{"compound": "O₂Ra₂Rb₂S", "space_group": "#12", "method": "LDA", "E_form [eV/atom]": -1.9}
{"compound": "S₂Se₂SnW", "space_group": "#164", "method": "r²SCAN+rVV10", "DOS near EF (about ±0.2 eV) [states/eV per atom]": 0.241}
{"compound": "Ni3Sn-type LaAl3", "space_group": "P63/mmc", "method": "PBEsol", "E_form [eV/atom]": -0.4, "experiment": "formation enthalpy -176 kJ/mol, or -0.456 eV/atom (powder, direct calorimetry)"}
{"compound": "AgSr", "space_group": "#221", "method": "HSE06", "DOS near EF (about ±0.2 eV) [states/eV per atom]": 0.834, "Fermi velocity averaged over the Fermi surface [10⁵ m/s]": 5.983}